When trirutile-type Al2TeO6 is calculated with r2SCAN+rVV10, the net moment is 0.00 μB/atom.
When 10^18 cm⁻³ Zn-doped GaSe from growth at 800 °C and anion share 1 is calculated with VASP (PBEsol with hybrid band edges), the log10 of the holes per cm³ is 15.80, the acceptor level is 0.239 eV, the log10 of the solubility per cm³ is 17.69 and the supersaturation is 0.117 eV.
We ran GGA-PBE on SrScGe [I4/mmm] and found that its theoretical band gap is 0.00 eV.
We ran r2SCAN+rVV10 on MgGaCl3 [R-3] and found that its density is 2.61 g/cm³, its energy above competing phases is 106 meV/atom and its cohesive energy is 3.37 eV/atom.
When cubic double perovskite BYNO is calculated with r²SCAN, the density is 6.06 g/cm³, the energy above competing phases is -68 meV/atom and the cohesive energy is 6.56 eV/atom. Experimentally, it has a density of 6.11 g/cm³.
We ran r2SCAN+rVV10 on Ba2InN [Pm] (spin-unpolarized) and found that its volume is 30.3 Å³/atom.
We ran r2SCAN+rVV10 on Ge2TeSeS2 [P1] and found that its energy of formation is -0.26 eV/atom.
When a 20 µm, 5×10¹⁵ cm⁻³ doped 3C-GaInN2 drift region is calculated with VASP (PBE), the breakdown voltage is 32.7 V, the log10 of the tunnelling current at breakdown is 3.29 A/cm², the electrons' drift velocity at breakdown is 3.75 10⁷ cm/s and the holes' ionisation threshold is 1.20 eV.
We ran r2SCAN+rVV10 on calcite-type AlBO3 [R-3c] and found that its net moment is 0.00 μB/atom.
We ran r2SCAN+rVV10 on Li2ThTe3 [C2/m] and found that its theoretical band gap is 1.97 eV.
When ordered K0.5Na0.5MgH3 [R32] is calculated with r²SCAN, the net moment is 0.00 μB/atom.
When Ru3SiP [P3m1] is calculated with r²SCAN, the volume is 13.8 Å³/atom.
We ran r²SCAN on YCo3B2 [P6/mmm] and found that its largest atomic moment is 0.62 μB, its magnetisation is 0.00 T, its size of the spin polarisation at Fermi level is 0.0 % and its lead of parallel spins over the best other order is -16 meV per magnetic atom.
We ran r²SCAN on MgNi2In2Sn [R3m] and found that its volume is 19.2 Å³/atom.
We ran HSE06 on LiMgI3 [P-31m] and found that its theoretical least direct gap is 4.26 eV.
When monoclinic strontium aluminate is calculated with r²SCAN, the energy of formation is -3.32 eV/atom. Experimentally, it has a formation enthalpy of -2325 kJ/mol (298 K, Barin's thermochemical tables).